YScAlN3 (P1) / DFT-r2SCAN / unit-cell edge length a: 3.185 Å / cell parameter along the b axis: 5.529 Å / unit-cell parameter c: 8.405 Å
S₄SnTi (P2/m), 2D form, thickness of 2 layers / PBE+D3(BJ) / average nearest-neighbor distance: 2.465 Å / geometric thickness (center to center of the outermost atoms): 8.606 Å / mean interlayer distance: 5.678 Å
Ge2PBr (Pmn21) / DFT (LDA) / electron effective mass m*: 0.37 mₑ
AlCNbTi (P6̄m2), neutral He interstitial, relative to the pure elements, supercell of 32 atoms / DFT-r2SCAN / defect formation enthalpy ΔHf: 3.11 eV
GeSiO4 (Cmmm), (010) surface, 6.1 Å film / PBE0@PBE / calculated lowest direct band-gap energy E_dir: 5.148 eV
MgGeN2 (P3m1), (11-20) surface, 9.7 Å film / DFT-HSE06 / calculated lowest direct band-gap energy E_dir: 1.905 eV [experiment: MgGeN2 (Pna21): band gap 4.28 eV (film, optical transmittance)]
2H-WTe2 (P63/mmc) / optB88-vdW / V/N: 27.3 Å³ per atom
α-Li₃N, neutral vacant Li site (6-fold site), cell size N_atoms = 32 / DFT (LDA) / largest on-site spin moment: 0.244 μB
rutile-type O₂Rh / optB88-vdW / DOS within ~0.4 eV of EF: 0.577 states/eV per atom
ordered GeSb₂Se₀.₅Te₃.₅ (Cm), 2D form, number of layers: 1 / HSE06@PBE (remark: doubtful) / ionization potential (IP): 5.25 eV
NiAl (P213) / EAM (force field) / V/N: 12.0 Å³ per atom [experiment: NiAl (Pm-3m): volume 11.96 Å³/atom (diffraction)]
rock salt InN (Fm3̄m), neutral In self-interstitial, cell size N_atoms = 32 / DFT-PBE (remark: doubtful) / DOS within ~0.4 eV of EF: 0.164 states/eV per atom
defect chalcopyrite CdGa₂Te₄ (I4̄), neutral vacant Cd site, cell size N_atoms = 35 / DFT-r2SCAN (remark: doubtful) / net spin magnetization integrated over the cell: 0.250 μB / largest on-site spin moment: 0.032 μB
ordered Mg₀.₂Zn₀.₈S₀.₆Se₀.₄ (R3m) / DFT-PBE / unit-cell edge length a: 3.967 Å / unit-cell parameter c: 48.66 Å
Cs6TeSF2 (Fm-3m) / r2SCAN+D4 (remark: doubtful: the cell and its end members may not have kept one structure) / E_mix (ref. Cs₃TeF and Cs₃SF, both Pm3̄m): 6.462 meV atom⁻¹
(112̄0)-oriented NiAs-type TeZr surface (P6₃/mmc), 3.7 Å thick / DFT-PBE / surface formation energy: 0.72 J/m²